DFT results

Calculations on NiPtRh (space group #63) with r²SCAN yield an optical dielectric constant (real part, 633 nm) of -19 and an imaginary part of the dielectric function at 633 nm of 26.

With r²SCAN+rVV10, we obtain for K3Sc3HfTe8 (space group R-3m) a tellurium 5p occupation number per atom of 4.8 and a centre of gravity of the occupied Te 5p states with respect to the top of the valence band of -2.30 eV.

With r²SCAN, we obtain for CuLa2PdSi2 (space group #187) a NN Cu–Si separation of 2.44 Å, a NN Pd–Si separation of 2.44 Å and a NN La–Pd separation of 3.24 Å.

With r²SCAN, we obtain for MoRhTa4 (space group #123) an optical dielectric constant (real part, 633 nm) of -7.0 and an imaginary part of the dielectric function at 633 nm of 28.

Calculations on SrHPO3·H2O (space group #14) with r²SCAN+rVV10 yield a hole effective mass mh* at 6° from [001] of 5.1 mₑ, a hole mass along the b-axis of 8.8 mₑ and a hole effective mass at 6 degrees from the direction perpendicular to the bc plane of 31 mₑ.

With r²SCAN, we obtain for CoCu4Ni7 (space group #164) a first-neighbor distance r(Ni–Ni) of 2.44 Å, a NN Co–Ni separation of 2.46 Å and a first-neighbor distance r(Cu–Cu) of 2.47 Å.

Calculations on pyrochlore calcium pyroantimonate with r²SCAN yield a shear modulus of 105 GPa, a Young's modulus (Y) of 259 GPa, a Poisson's ratio σ of 0.24, a ρ of 5.23 g/cm^3, a bulk modulus of elasticity of 164 GPa and an elastic anisotropy index Aᵁ of 0.04. As measured, Ca2Sb2O7 (Imma) has a bulk modulus of 154.6 GPa (295 K, high-pressure X-ray diffraction to 9.23 GPa).

Calculations on Ag2F6NiPd (space group #2) with r²SCAN+U yield a formation energy relative to the convex hull of 30 meV per atom and a ρ of 6.13 g/cm^3.

With r²SCAN, we obtain for EuF7K3 (space group #8) an average QTAIM atomic volume of K of 19.5 Å3, an average QTAIM atomic volume of Eu of 13.7 Å3 and an average QTAIM atomic volume of F of 16.9 Å3.

Calculations on AuSnAsTe3 (space group P21/m) with r²SCAN+rVV10 shifted to the HSE06 gap yield an index of refraction along b at a wavelength of 589 nm of 4.63, a refractive index nearly perpendicular to (100) at a wavelength of 589 nm of 4.03 and an index of refraction at 589 nm for light polarized 4° from the c-axis of 4.99.

Calculations on zirconium monosulfide (space group #194) with r²SCAN yield an average Bader charge of Zr of 1.53 e and an average Bader charge of S of -1.53 e.

With r²SCAN, we obtain for AgSn3Y5 (space group #193) a NN Y–Ag separation of 2.99 Å and a NN Y–Sn separation of 3.13 Å.